* Li3Tl2Br5 (C2/m): hybrid DFT (HSE06) harmonic mean of the directional hole effective masses 0.656 m₀
* LaAgNiZn (R3m): vdW-DF minimum optical phonon frequency ω_min at the Γ point (imaginary modes negative) 67.17 cm^-1
* alpha-quartz SiO2 (P3221), -1% biaxial strain in the (0001) plane: hybrid DFT (HSE06) calculated E_g^dir 8.159 eV [experimental value: unstrained SiO2 (P42/mnm): optical gap = 8.75 eV (single crystal, 290 K, optical absorption threshold)]
* VAg (P4/nmm), at 16 GPa: hybrid DFT (HSE06) calculated electronic band gap 0.0 eV